HSE06+D3 run on SnHfS₄ (P2₁/m, no. 11), nanosheet, 1-layer-thick film finished: calculated bandgap energy = 2.22 eV
r2SCAN+SOC run on TiGaAl (I41/amd) finished: calculated bandgap energy = 0.00 eV
MS-PBEl run on MgHg3SeTe3 (R3m), (11-20) surface, 11.3 Å film finished: calculated bandgap energy = 0.76 eV
HSE06 hybrid DFT run on AlGa₂BAs₄ (R3m, no. 160), (112̄0) face, t_film = 9.6 Å finished: calculated bandgap energy = 1.21 eV
r2SCAN meta-GGA run on MoTa₃, film with its surfaces parallel to the (001) planes, slab thickness ca. 11 Å, Miller indices {332} in the underlying cubic lattice, Nb substitution at the outermost Ta positions finished: calculated bandgap energy = 0.00 eV
HSE06 hybrid DFT run on NbNi3, (0001) film, about 13 Å thick, with V for the outermost Nb finished: calculated bandgap energy = 0.00 eV
optB88-vdW run on PdK₂S₂ (Immm, no. 71), (100) face, t_film = 10.8 Å finished: calculated bandgap energy = 0.26 eV
HSE12 run on AlRhFeHf, film with its surfaces parallel to the (110) planes, slab thickness of about 9 Å finished: calculated bandgap energy = 0.00 eV
HISS run on Na2MgSnSe4 (I-4), (100) surface, 10.3 Å film finished: calculated bandgap energy = 3.02 eV
DFT-LDA run on Nb8Pd, (001) film, about 14 Å thick ({110} on the underlying cubic axes), with Ta for the outermost Nb finished: calculated bandgap energy = 0.00 eV
r2SCAN meta-GGA run on Ga₂Gd (P6/mmm, no. 191), (112̄0) face, t_film = 6.3 Å finished: calculated bandgap energy = 0.00 eV
PBEsol+SOC run on UBN (Cmcm), (100) surface, 7.1 Å film finished: calculated bandgap energy = 0.00 eV
DFT-LDA run on VPO₅ (P4/nmm, no. 129), nanosheet, 1-layer-thick film finished: calculated bandgap energy = 1.69 eV
B1WC run on W₃LuLaO₁₂ (Cc, no. 9) finished: calculated bandgap energy = 5.09 eV
HSE06 hybrid DFT run on PbO2 (C2/m), (100) surface, 7.8 Å film finished: calculated bandgap energy = 1.35 eV; vs lab value: bulk PbO2 (β, P42/mnm): optical gap = 1.7 eV
HSE06 hybrid DFT run on NiIr₄W₅ (P4/mmm, no. 123), (110) face, t_film = 5.8 Å finished: calculated bandgap energy = 0.00 eV
DFT-LDA run on CaMgPt2Al (I-4m2) finished: calculated bandgap energy = 0.00 eV
r2SCAN meta-GGA run on Al₃Rh₃Ir₂CoTi₃ (Imm2, no. 44) finished: calculated bandgap energy = 0.00 eV
TM run on ordered CuTe₀.₅Se₁.₅ (Cc, no. 9), (010) face, t_film = 17.1 Å finished: calculated bandgap energy = 0.22 eV
HSE06 hybrid DFT run on Bi₂CoTi₄ (I4/mcm, no. 140), (101) face, t_film = 8.7 Å finished: calculated bandgap energy = 0.00 eV
HSE06 hybrid DFT run on CrV₃ (P4/mmm, no. 123), (110) face, t_film = 4.1 Å finished: calculated bandgap energy = 0.00 eV
HSE06 hybrid DFT run on AlTi₃ (P6₃/mmc, no. 194) finished: calculated bandgap energy = 0.00 eV; vs lab value: band gap = 0 eV (metallic, no gap)
r2SCAN meta-GGA run on Sn₂GaY₂ (C2/m, no. 12) finished: calculated bandgap energy = 0.00 eV
vdW-DF3-opt2 run on BN (P6̄m2, no. 187) finished: calculated bandgap energy = 4.27 eV; vs lab value: optical gap = 6.04 eV (deep-UV cryogenic micro-photoluminescence of the exciton)